DFT results

[DFT-PBE] FeLaTe3 in #221: density of states within about 0.2 eV of the Fermi energy = 1.393 states/eV per atom, spin polarization near the Fermi level = -64.74 %, highest spin magnetic moment among all atomic sites = 2.371 μB
[DFT-PBE] AlTb3 in #221, -1% uniaxial strain along [111]: net magnetic moment μ = 4.46 μB/atom
[DFT-PBE] WN in F-43m: V/N = 12.5 Å³/atom [observed: WN (P-6m2): volume = 10.23 Å³/atom (diffraction)]
[PBE+U] Li2ZnOSe in P4/mmm: V/N = 12.9 Å³/atom